Computed values

triclinic Mg1 S1 Se1 Zn1 in P1, No. 1 was studied in r²SCAN+rVV10, where its theoretical band gap E_g equals 2.46 eV. Within hybrid DFT (HSE06), monoclinic Re2 S1 Se6 Te1 W2 in Pm, No. 6 (remark: doubtful: it includes the strain energy of another functional's geometry) is found to have a formation energy per atom of -0.35 eV atom⁻¹. RuBiSe in P21/c was studied in mBEEF (remark: doubtful: it includes the strain energy of another functional's geometry), where its formation energy per atom equals -0.25 eV atom⁻¹. tetragonal In2 N4 Sc1 Y1 in P4/mmm, No. 123 (+3.6% biaxial strain in the (001) plane) was studied in PET-OMAD-S (machine-learned potential), where its lowest zone-center optical phonon frequency (negative if imaginary) equals -180.9 1/cm. orthorhombic Al5 Nb1 in Amm2, No. 38 was studied in SCAN, where its density of states within about 0.2 eV of the Fermi energy equals 0.368 states/eV per atom. ilmenite-type zinc tin trioxide in R3̄, No. 148 (+3% biaxial strain in the (0001) plane, other dimensions held) was studied in DFT (LDA), where its theoretical minimum vertical band gap equals 1.243 eV. Measurements on unstrained ZnSnO3 (R-3) find a band gap of 3.7 eV (powder, optical absorption). Within DFT-PBEsol, rhombohedral Fr1 Lu1 Se2 in R3̄m, No. 166 (-0.8% biaxial strain in the (10-10) plane) is found to have a lowest zone-center optical phonon frequency (negative if imaginary) of 46.33 1/cm, an orientationally averaged electronic relative permittivity ε_r,∞ of 6.293 and a n_∞ (orientational average) of 2.509. NbSnS2Se2 in P-3m1 was studied in rVV10, where its lowest zone-center optical phonon frequency (negative if imaginary) equals 30.31 1/cm. Within hybrid DFT (HSE06), orthorhombic Ru2 Y1 Zn3 in Cmmm, No. 65 is found to have an average volume per atom of 16.6 A^3/atom. Ga3AlPAs3 in Pmm2 (-1.5% biaxial strain in the (001) plane) was studied in DFT-PBEsol (remark: without LO-TO splitting), where its top zone-centre optical mode equals 420 1/cm. tetragonal Al1 Bi2 Ga1 in I4̄2d, No. 122 was studied in vdW-DF3-opt1, where its theoretical band gap E_g equals 0.00 eV. Within hybrid DFT (HSE06), tetragonal Mg1 S2 Zn1 in I4̄2d, No. 122 (at 3 GPa) is found to have a theoretical minimum vertical band gap of 4.139 eV. Within DFT-PBEsol, cubic potassium hexafluorotantalate(V) (KTaF₆) in Fm3̄m, No. 225 is found to have a Hill-averaged Poisson ratio of 0.343. Within hybrid DFT (HSE06), tetragonal Pt1 Rh2 V3 in P4/mmm, No. 123 (remark: without LO-TO splitting) is found to have a top zone-centre optical mode of 289 1/cm. Within hybrid DFT (HSE06), orthorhombic potassium metatantalate (KTaO₃) in Cmmm, No. 65 is found to have a formation energy per atom of -2.74 eV atom⁻¹. Experiment gives KTaO3 (perovskite, Pm-3m) a formation enthalpy of -1408 kJ/mol, or -2.919 eV/atom (powder, calorimetry). hexagonal Pb2 Pt1 Rh1 Ti2 in P6̄m2, No. 187 was studied in hybrid DFT (HSE06), where its bulk modulus equals 142 GPa.